rev-vdW-DF2 run on B2 CoTi (Pm-3m) finished: energy of formation = -0.4 eV per atom [expt.: formation enthalpy = -82.6 kJ/mol, or -0.428 eV/atom (298 K, direct synthesis calorimetry)]
AM05 run on GaTi2N (P63/mmc) finished: bulk modulus = 172 GPa [expt.: bulk modulus = 189 GPa (hexagonal, fit to compression data up to about 50 GPa)]
r²SCAN+D3 run on argyrodite (Ag8GeS6) finished: energy of formation = -0.2 eV per atom [expt.: formation enthalpy = -288 kJ/mol (at 298 K, by electromotive force measurements)]
BLYP run on CdP4 (P21/c) finished: calculated band gap = 0.7 eV [expt.: band gap = 0.91 eV]
r²SCAN run on B2 GaNi (Pm-3m) finished: cohesive energy = 4.11 eV per atom
r²SCAN+D4 run on Mn2BaAs2 (I4/mmm) finished: spin moment of Mn = 3.92 μB [expt.: ordered moment = 3.88 μB (tetragonal ThCr2Si2-type, for Mn, 10 K, neutron powder diffraction)]
PBEsol+DMFT at 600 K, paramagnetic run on spinel Cr2CdSe4, single point on the r2SCAN geometry finished: calculated band gap = 1.1 eV [expt.: band gap = 1.3 eV (spinel, 298 K, approximate)]
BLYP run on Hg3Bi2S2Cl8 (C2/m) finished: calculated band gap = 2.3 eV [expt.: optical gap = 3.26 eV (at an unstated temperature, by optical measurement)]
vdW-DF2 run on Ru2CeSi2 (I4/mmm) finished: energy of formation = -0.7 eV per atom
BEEF-vdW run on Au3Ho (Pmmn) finished: volume = 21 Å³ per atom [expt.: volume = 19.13 Å³/atom (diffraction)]
rVV10 run on cubic Laves phase Co2Nb finished: energy of formation = -0.2 eV per atom [expt.: formation enthalpy = -13.7 kcal/mol (298 K)]
GGA-PBEsol run on TlAsSe2 (P21/c) finished: lattice constant a = 6.162 Å, lattice constant b = 23.445 Å, lattice constant c = 12.391 Å, cell angle β = 109.67 degrees